crystal; symmetry; case; theory; remark; result; measured
Pb8S3Se5; Pm; +0.8% biaxial strain in the (001) plane; rev-vdW-DF2; -; "lattice constant a 4.340 Å; unit cell dimension b 8.678 Å; cell parameter along the c axis 12.20 Å; mass per unit volume 7.767 g/cc; mean nearest-neighbour distance 2.998 Å; shortest Pb–neighbor distance in the first coordination shell 2.953 Å"; -
NbSiC2; P63mc; -; GGA-PBE; -; N(E) within ~0.2 eV of EF 0.409 states/eV per atom; -
Li2TaSbO6; P4/m; -; PET-OMat-S (machine-learned potential); -; frequency of the lowest Γ-point optical mode (negative values denote imaginary frequencies) -181.9 cm^-1; -
Cr3Re; P4/mmm; -; r²SCAN; -; atomic volume 12.2 Å³ per atom; -
HfNb3Al2C2; P3m1; -; GGA-PBE; -; N(E) within ~0.2 eV of EF 0.380 states/eV per atom; -
HfMoCN; R3m; -; PET-OMat-S (machine-learned potential); -; "elastic constant C44 168.5 GPa; Poisson's ratio (Voigt–Reuss–Hill average) 0.266; polycrystalline longitudinal elastic wave velocity vl 6.493 km s⁻¹; isotropic aggregate VS 3.664 km s⁻¹; Debye temperature from elastic constants 543.1 K"; -
NaAuSe; P4/nmm; -; PET-MAD-S 1.6 (machine-learned potential); -; atomic volume 22.0 Å³ per atom; -
Li3In; Fm-3m; -; GGA-PBEsol; -; "N(E) within ~0.2 eV of EF 0.392 states/eV per atom; ⟨vF⟩ 8.546 10⁵ m/s; isotropic shear modulus μ (Hill approximation) 15.75 GPa; Young's modulus E in the Hill approximation 39.43 GPa; elastic constant C11 34.89 GPa; elastic constant C12 22.25 GPa"; -
Ag2Cu3NiSn2; Amm2; -; GGA-PBE; -; N(E) within ~0.2 eV of EF 0.398 states/eV per atom; -
SiO2; P6222; ε_biax = +1.5% in the (10-10) plane; GGA-PBE; -; atomic volume 14.2 Å³ per atom; unstrained SiO2 (P6222): volume 13.23 Å³/atom (diffraction)
HgMg2Te3; P3m1; -; mBJ; -; hole effective mass mh* harmonically averaged over directions 0.272 m_0; -
NaLiNb2O6; R3; +3% uniaxial strain along [0001], other dimensions held; DFT-LDA; doubtful: the result may have an error that comes from the set-up or the analysis; electron effective mass m* 1.48 m_0; -